Calculations on AuIn2 (space group Fm-3m) (at 3 GPa) with GGA-PBEsol (remark: without LO-TO splitting) yield a highest-frequency Γ mode without LO–TO splitting of 133 cm⁻¹. Calculations on TlGaPAs (space group #160) with LDA (remark: without LO-TO splitting) yield a highest-frequency Γ mode without LO–TO splitting of 347 cm⁻¹. With GGA-PBE, we obtain for TaB2 (space group P6/mmm) (on the lattice of HfB2) (remark: without LO-TO splitting) a highest-frequency Γ mode without LO–TO splitting of 718 cm⁻¹. With PET-OMAD-S (machine-learned potential), we obtain for MoSi2-type TaNi<sub>2</sub> (remark: without LO-TO splitting) a highest-frequency Γ mode without LO–TO splitting of 248 cm⁻¹. With PET-OMat-S (machine-learned potential), we obtain for breithauptite (nickel antimonide) (space group #194) (at 20 GPa) (remark: without LO-TO splitting) a highest-frequency Γ mode without LO–TO splitting of 341 cm⁻¹. With MACE-MPA-0 (machine-learned potential), we obtain for NbSiC2 (space group P-4m2) (remark: without LO-TO splitting) a highest-frequency Γ mode without LO–TO splitting of 515 cm⁻¹. With LDA, we obtain for alpha-magnesium antimonide (at 3 GPa) (remark: without LO-TO splitting) a highest-frequency Γ mode without LO–TO splitting of 265 cm⁻¹. Calculations on germanium dioxide (space group #141) with GGA-PBEsol (remark: without LO-TO splitting) yield a highest-frequency Γ mode without LO–TO splitting of 797 cm⁻¹. As measured, GeO2 (rutile-type, P42/mnm) has a highest zone-centre phonon of 873 cm⁻¹ (300 K, micro-Raman spectroscopy). With GGA-PBEsol, we obtain for hexagonal close-packed yttrium (remark: without LO-TO splitting) a highest-frequency Γ mode without LO–TO splitting of 157 cm⁻¹. With GGA-PBEsol, we obtain for beta-PbO2 (space group P42/mnm) (remark: without LO-TO splitting) a highest-frequency Γ mode without LO–TO splitting of 614 cm⁻¹. Measurements on it find a highest zone-centre phonon of 653 cm⁻¹ (Raman). Calculations on SrCP<sub>2</sub> (space group #166) with rev-vdW-DF2 (remark: without LO-TO splitting) yield a highest-frequency Γ mode without LO–TO splitting of 1257 cm⁻¹. Calculations on rock-salt tantalum carbide (+1.6% equibiaxial strain in (001)) with r²SCAN (remark: without LO-TO splitting) yield a highest-frequency Γ mode without LO–TO splitting of 563 cm⁻¹.